A15 SiV3 / PET-OMAD-S (machine-learned potential) (remark: without LO-TO splitting) / highest Γ-point phonon frequency 353 1/cm
CaF2-type CoSi2 / GGA-PBEsol (remark: without LO-TO splitting) / highest Γ-point phonon frequency 344 1/cm
YPtSb (yttrium platinum antimonide) (F-43m, cubic), at 2 gigapascals / GGA-PBEsol (remark: without LO-TO splitting) / highest Γ-point phonon frequency 192 1/cm
SrCd4 (I4/mmm) / GGA-PBEsol (remark: without LO-TO splitting) / highest Γ-point phonon frequency 153 1/cm
zircon-type AsLuO4 / PET-OMAD-S (machine-learned potential) (remark: without LO-TO splitting) / highest Γ-point phonon frequency 832 1/cm; vs experimental value: highest zone-centre phonon 905 cm⁻¹ (polarised Raman)
SrBi2O6 (strontium bismuth oxide) (P-31m, trigonal), in the unit cell of SrSb2O6 / GGA-PBE (remark: without LO-TO splitting) / highest Γ-point phonon frequency 580 1/cm
hexagonal B2Ti / PET-OMat-S (machine-learned potential) (remark: without LO-TO splitting) / highest Γ-point phonon frequency 884 1/cm
AlAs2Ga2P (I-4m2, tetragonal) / GGA-PBE (remark: without LO-TO splitting) / highest Γ-point phonon frequency 378 1/cm